Calculated properties

When the (1 1 0) facet of L21 Co₂TiGa is calculated with r2SCAN meta-GGA, the energy of hydrogen adsorption with the regularized-restored SCAN (r²SCAN) functional is -0.95 eV, the NH₂ adsorption energy using the regularized-restored SCAN (r²SCAN) functional is -0.97 eV and the E_ads(H) − E_ads(NH₂) (r²SCAN) is 0.02 eV.

When Ag2CdSiS4 [I-42m] is calculated with r2SCANh, the magnetic moment per atom is 0.00 μB per atom.

When BaCu₂O₂ [I4₁/amd, tetragonal] is calculated with r2SCANh, the computed energy gap is 2.34 eV.

We ran r2SCAN meta-GGA on Heusler Rh₂MnGe [Fm-3m, cubic] and found that its density ρ is 10.07 g/cm^3, its E_compound − E_competing phases is -15 meV per atom, its cohesive energy is 5.08 eV/atom and its N(EF) is 0.28 per eV per atom.

When La2Ni4GaSi3 [P4mm] is calculated with r2SCAN meta-GGA, the mean atomic volume is 16.6 Å³/atom.

We ran r2SCANh on CrAl₃₅As₁₈P₁₈ [Pm, monoclinic] and found that its mean atomic volume is 21.6 Å³/atom.

We ran r2SCAN meta-GGA on the (1 1 0) facet of beta-tantalum metal [P4₂/mnm, tetragonal] and found that its work function is 4.20 eV. Measurements on Ta (bcc, Im-3m) find a work function of 4.8 eV ((110) face).

When Pd₂AgBi [Fm-3m, cubic] is calculated with r2SCAN meta-GGA, the density ρ is 12.02 g/cm^3, the E_compound − E_competing phases is 14 meV per atom and the N(EF) is 0.34 per eV per atom.